First-principles data

orthorhombic terbium orthophosphate (Cmcm, #63); DFT-r2SCAN; volume per atom 12 Å^3/atom [lab value: TbPO4 (I41/amd): volume = 12.19 Å³/atom (diffraction)]
Na2Be(N3)N (Aea2); DFT-r2SCAN; volume per atom 12 Å^3/atom
hexagonal Al2Sc (P63/mmc, #194), wavelength: 231, thickness: 10; r2SCAN, for the best-conducting or the mean polarisation; lowest plasmon excitation energy (polarization-averaged or polarized along the best-conducting direction) 15.17 eV
cubic Rh3Ca4LiH12 (Im-3m, #229); DFT-r2SCAN; r2SCAN electron-phonon resistivity at 300 K in the lowest-resistivity direction 7.25 μΩ-cm; resistivity anisotropy ρ_max/ρ_min (r2SCAN) 1; ρ_ph(77 K) from Ziman's formula with r2SCAN 0.55 μΩ-cm; phonon-limited temperature coefficient of resistivity α (300 K) 0.618 % per K; electron transport lifetime τ_tr at 300 K (Drude model, r2SCAN) 34.0 fs; unscreened plasma frequency ω_p from the r²SCAN functional 4.46 eV
demicheleite-(Br) (bismuth sulfide bromide), start: PBE; GW (G0W0 from PBE); computed E_gap 2.6 eV [lab value: band gap = 1.88 eV (SbSI type)]
CaBiO2Br (I4mm); DFT-r2SCAN; D_calc 6.06 g/cm^3; ΔE vs. competing phases 11 meV per atom; cohesive energy 4.39 eV/atom
rhombohedral Pb4In3 (R-3m, #166); isotropic Eliashberg theory in PBEsol; isotropic Eliashberg T_c 3.7 K
tetragonal V2BiSmO8 (I-4m2, #119); DFT-PBEsol; volume per atom 14 Å^3/atom